PbGaF₇ (P2₁), Agᵢ defect
functional: DFT (r2SCAN)
excess volume of the cell with one added Ag atom over the pristine cell: 23.2 Å3
Ag-induced change in net cell magnetic moment (one atom added): 0.00 μB

(01-12) TiTa(PO₄)₃ surface (R-3)
functional: DFT (r2SCAN)
surface energy: 0.85 J m-2

KC₄ (Pmma)
functional: r2SCAN+rVV10
volume: 11.4 A^3/atom

Sc₅InN₅ (P4/mmm)
functional: DFT-PBEsol
mass per unit volume: 4.93 g/cc
formation energy with respect to competing phases: 111 meV/atom
Fermi-level density of states: 0.10 per eV per atom

Bi3S4 (R-3m)
functional: r2SCAN+rVV10
magnetization M: 0.00 μB per atom

(010) Sc₂SiSb surface (Cmcm)
functional: the study of adsorption in HSE06 (starting from r2SCAN's structures)
adsorption energy E_ads of O at the HSE06 level: 0.04 eV

Sc15Ru8OsPt7Si (Cm)
functional: DFT-PBEsol
bulk modulus B: 168 GPa

CaY₇Si₈Te₂₄ (P312)
functional: r2SCAN+rVV10
calculated VBM–CBM gap: 0.00 eV

MgBe₂Te₂Se (P3m1)
functional: r2SCAN+rVV10
volume: 23.6 A^3/atom

rutile zinc fluoride
functional: hybrid DFT (HSE06)
calculated E_g^dir: 6.15 eV
mass per unit volume: 4.86 g/cc
formation energy with respect to competing phases: -2490 meV/atom
measured: band gap = 7.0 eV, density = 4.9 g/cm³ (tetragonal)

bismuth triborate (BiB₃O₆) (C2)
functional: DFT (r2SCAN)
electronic dielectric permittivity ε_el (r2SCAN meta-GGA): 3.45
measured: electronic permittivity = 3.3 (monoclinic, single crystal, along c, 300 K, polarized IR reflectivity)

PrCuS2 (P21/c)
functional: DFT (r2SCAN)
shear modulus G: 41 GPa
modulus of elasticity: 105 GPa